First-principles data

compound & space group & system & expt. & method & remark & result \\
\hline
hexagonal Mn5Ge3 & P63/mcm & biaxially strained by -1.2% in the (0001) plane & unstrained Mn5Ge3 (hexagonal D8_8 (Mn5Si3 type), P63/mcm): ordered moment = 2.82 μB (single crystal, for Mn, 2 K, isothermal dc magnetization) & r2SCAN meta-GGA & - & density of states within about 0.4 eV of the Fermi level 0.413 states/eV per atom; spin polarisation near the Fermi level -24.26 %; largest spin moment on one atom 3.358 μB \\
cyclododecasulfur (sulphur) & - & biaxially strained by +1.6% in the (010) plane & unstrained S (Pnnm): volume = 26.05 Å³/atom (diffraction) & r2SCAN+D3(BJ) & - & volume 26.2 Å³/atom \\
cubic TiMn2 & Fd-3m & tetrahedral spin order & TiMn2 (P63/mmc): volume = 13.38 Å³/atom (diffraction) & DFT (PBEsol) & - & volume 12.2 Å³/atom \\
rhombohedral ScAsO3 & R3m & - & - & DFT-LDA & - & static permittivity 9.7 \\
trigonal V2TiSi2C5 & P3m1 & biaxially strained by -0.5% in the (0001) plane & - & r2SCAN meta-GGA & - & strain normal to the (0001) plane 0.357 % \\
tetragonal Cr4ZnGa & P4/nmm & - & - & r2SCAN+rVV10 & not the ground state; doubtful & net moment 0.04 μB/atom \\
cubic MgZrCoIn & F-43m & - & - & HSE06 hybrid DFT & - & calculated band gap 0.74 eV \\
rhombohedral CrP2Se6 & R3 & - & - & rev-vdW-DF2 & - & energy of formation -0.15 eV/atom \\
Sn4TeS7 & P3m1 & +3% biaxial strain in the (0001) plane, other dimensions held & - & MACE-MPA-0+D3(BJ) (machine-learned potential) & - & energy relative to the unstrained cell 19.09 meV/atom; mean in-plane stress, positive in tension 3.991 GPa \\
Sn8Pb & I4/mmm & - & - & DFT (PBEsol) & doubtful & density of states within about 0.2 eV of the Fermi level 0.489 states/eV per atom \\
trigonal Ta2MoSe4Te2 & P3m1 & biaxially strained by +3% in the (0001) plane & - & rVV10 & - & density of states within about 0.2 eV of the Fermi level 0.756 states/eV per atom; energy relative to the unstrained cell 21.77 meV/atom; mean in-plane stress, positive in tension 4.377 GPa \\
trigonal Co2Ga2Se5 & P-3m1 & lattice parameters set to Mn2Ga2Se5 values & - & BEEF-vdW & - & density of states within about 0.2 eV of the Fermi level 0.416 states/eV per atom; largest spin moment on one atom 1.121 μB \\